Calculated properties

We ran optB86b-vdW on Cu2AlSi2 (space group P-3m1) and found that its volume is 14.9 Å³ per atom.

We ran PBEsol on tetragonal MgZr<sub>2</sub>Au<sub>3</sub> (space group P4/mmm, no. 123) and found that its volume is 18.4 Å³ per atom.

We ran HSEsol on monoclinic CdCu<sub>2</sub>SnTe<sub>3</sub>Se (space group Cm, no. 8) and found that its volume is 27.9 Å³ per atom.

When orthorhombic Au<sub>3</sub>SnBi<sub>2</sub> (space group Fmmm, no. 69) is calculated with LDA, the volume is 23.8 Å³ per atom.

We ran EAM (force field) on tetragonal TaMo<sub>4</sub> (space group I4/m, no. 87) ((001)-plane biaxial strain: +1.2%) and found that its volume is 16.2 Å³ per atom.

We ran r²SCAN+rVV10 on ScTiCo4 (space group F-43m) and found that its volume is 12.3 Å³ per atom.

When scheelite-type HfSiO<sub>4</sub> ((110)-plane biaxial strain: +1.2%) is calculated with MACE-MPA-0 (machine-learned potential), the volume is 10.1 Å³ per atom. As measured, unstrained HfSiO4 (I41/amd) has a volume of 10.73 Å³/atom (diffraction).

We ran r2SCAN on rhombohedral ordered Mg<sub>0.5</sub>Zn<sub>0.5</sub>Te (space group R3m, no. 160) and found that its volume is 31.1 Å³ per atom.

We ran CHGNet 0.3.0 (machine-learned potential) on tetragonal Ca<sub>3</sub>SnSe<sub>4</sub> (space group P4/mmm, no. 123) and found that its volume is 27.0 Å³ per atom.

When monoclinic NaIn<sub>2</sub>GaI<sub>4</sub> (space group P2/m, no. 10) ([001] axis strained uniaxially by +1.5%) is calculated with PBEsol, the volume is 36.4 Å³ per atom.

When trigonal In<sub>4</sub>NAs<sub>2</sub>Sb (space group P3m1, no. 156) is calculated with r²SCAN+SOC, the volume is 26.5 Å³ per atom.

When rhombohedral AlSiP (space group R3m, no. 160) ((11-20)-plane biaxial strain: +0.75%) is calculated with LDA, the volume is 20.4 Å³ per atom.

When tetragonal Zn<sub>6</sub>SeTe<sub>5</sub> (space group P-4m2, no. 115) is calculated with Stillinger-Weber (force field), the volume is 27.4 Å³ per atom.

We ran MS0 on monoclinic Ag<sub>2</sub>SiS<sub>3</sub> (space group Cc, no. 9) ([010] axis strained uniaxially by -3%) and found that its volume is 21.1 Å³ per atom.

We ran r2SCAN on tetragonal YHfSb (space group P4/nmm, no. 129) and found that its volume is 25.0 Å³ per atom.

When tetragonal ordered AlP<sub>0.5</sub>As<sub>0.5</sub> (space group P-4m2, no. 115) ((110)-plane biaxial strain: -1%) is calculated with GFN1-xTB (tight binding), the volume is 21.3 Å³ per atom.

When SrSi2-type BaSi<sub>2</sub> ([001] axis strained uniaxially by +0.5%) is calculated with PBEsol, the volume is 24.7 Å³ per atom. When unstrained BaSi2 (P-3m1) is measured, the volume is 25.20 Å³/atom (diffraction).

When rhombohedral LiRhSe<sub>2</sub> (space group R-3m, no. 166) is calculated with MS0, the volume is 18.3 Å³ per atom.

We ran r2SCAN on tetragonal ZnLa<sub>2</sub>N<sub>2</sub> (space group I4/mmm, no. 139) and found that its volume is 18.1 Å³ per atom.

When hexagonal La<sub>2</sub>NiCuGe<sub>2</sub> (space group P-6m2, no. 187) is calculated with r2SCAN, the volume is 21.7 Å³ per atom.

We ran SevenNet-0 (machine-learned potential) on tetragonal ordered Cd<sub>0.25</sub>Zn<sub>0.75</sub>Te (space group P-4m2, no. 115) ((001)-plane biaxial strain: +1.6%) and found that its volume is 31.4 Å³ per atom.

We ran PET-OMat-S (machine-learned potential) on tetragonal SrCuAgTe<sub>2</sub> (space group I-4m2, no. 119) and found that its volume is 26.5 Å³ per atom.

When cubic Ba<sub>2</sub>GaSbO<sub>6</sub> (space group Fm-3m, no. 225) is calculated with TPSS, the volume is 13.2 Å³ per atom.

We ran r2SCAN on trigonal BaHfP<sub>2</sub>O<sub>8</sub> (space group P-3m1, no. 164) ((0001)-plane biaxial strain: -1.5%) and found that its volume is 14.8 Å³ per atom.

We ran LDA on stannite Cu₂ZnGeS₄ (space group I4̄2m, no. 121) and found that its volume is 17.7 Å³ per atom.

When orthorhombic Na<sub>2</sub>AgCl<sub>3</sub> (space group Immm, no. 71) is calculated with r²SCAN+rVV10, the volume is 21.3 Å³ per atom.

We ran optB88-vdW on monoclinic Ag<sub>3</sub>SF<sub>2</sub> (space group C2/m, no. 12) and found that its volume is 16.4 Å³ per atom.

We ran r²SCAN+D4 on trigonal Ba<sub>3</sub>Au<sub>2</sub>Zn<sub>2</sub>As<sub>4</sub> (space group P-3m1, no. 164) and found that its volume is 26.0 Å³ per atom.

When rhombohedral NaSr<sub>2</sub>RbCl<sub>6</sub> (space group R3, no. 146) is calculated with r2SCAN, the volume is 32.2 Å³ per atom.

When ilmenite CdSnO<sub>3</sub> ([11-20] axis strained uniaxially by +0.75%) is calculated with MACE-MPA-0 (machine-learned potential), the volume is 13.6 Å³ per atom.

When monoclinic Rb<sub>2</sub>SeBr<sub>4</sub>I<sub>2</sub> (space group C2/m, no. 12) is calculated with PBEsol, the volume is 34.7 Å³ per atom.

We ran r²SCAN+D3(BJ)+SOC on PdPtAgGa (space group I4/mmm) (+2% biaxial strain in the (001) plane) and found that its volume is 15.2 Å³ per atom.